formula; space group; system; theory; remark; result; measured
monoclinic ordered W₀.₅Mo₀.₅S₂; Pm; +0.75% biaxial strain parallel to (001); rev-vdW-DF2; -; "orientationally averaged effective hole mass (harmonic average) 0.687 m_0; energy relative to the unstrained structure 1.760 meV/atom; mean in-plane stress (negative in compression) 2.069 GPa"; -
GeBi₂Te₄; -; two-dimensional crystal; rev-vdW-DF2; -; E_vac − E_CBM 4.31 eV; -
La2CdSn; Amm2; -; PBEsol; -; "density of states within about 0.2 eV of the Fermi energy 1.317 states/eV per atom; mean Fermi speed 1.867 10⁵ m/s"; -
trigonal Mg₃Zn₂CdSe₆; P31m; -; PBEsol; -; θD from elastic constants 229.8 K; -
HfZrTa2O8; Pm; -1.5% uniaxial strain along [100]; PBEsol; -; "density of states within about 0.4 eV of the Fermi energy 0.387 states/eV per atom; energy relative to the unstrained structure 1.633 meV/atom; σ_uniaxial (tensile > 0) -3.059 GPa"; -
HfSiC2; P63mc; -; RPBE; -; orientationally averaged effective hole mass (harmonic average) 0.425 m_0; -
GaSe; Fm-3m; -; RPBE+D3; -; V/N 21.0 Å³/atom; GaSe (P63/mmc): volume 24.13 Å³/atom (diffraction)
rhombohedral AgGaOS; R3m; -; PBEsol; -; "a-axis length 3.259 Å; lattice parameter c 18.40 Å; crystallographic density Dx 6.641 g/cm³; average distance from each atom to its closest neighbor 2.302 Å"; -
SrAl2Si2; P-3m1; at 2 GPa; PW91; -; density of states within about 0.2 eV of the Fermi energy 0.131 states/eV per atom; -
GeSiS4; I-4; +3% uniaxial strain along [001], other dimensions held; PBE; without LO-TO splitting; highest phonon wavenumber at q = 0 (without LO–TO splitting) 499 cm-1; -
B1 LaN; -; -; PBEsol; -; "GH 72.67 GPa; VRH Young's modulus 183.6 GPa; single-crystal elastic constant C11 225.0 GPa; single-crystal elastic constant C12 81.15 GPa; single-crystal elastic constant C44 73.18 GPa; νH 0.263"; -
rhombohedral TaNb₂WGe₄; R3m; -; LAK; -; calculated band gap Eg 0.00 eV; -
tetragonal ordered Sc₀.₅Al₀.₅N; P4/mmm; +1% biaxial strain parallel to (001); PBE; doubtful; static εr 173.8; -
tetragonal FeCo₂Ni; P4/mmm; -; EAM (force field); -; "single-crystal elastic constant C44 104.9 GPa; νH 0.342; vL (polycrystal) 5.251 km s⁻¹; vt (polycrystal) 2.576 km s⁻¹; θD from elastic constants 385.0 K"; -
trigonal Ga₃N₂As; P3m1; -; PBEsol; -; V/N 14.9 Å³/atom; -
cubic SrTiO₃; Pm3̄m; constrained to the SrMnO₃ lattice; PBEsol; -; calculated minimum vertical band gap 2.238 eV; unstrained SrTiO3 (cubic perovskite, Pm-3m): smallest direct gap 3.75 eV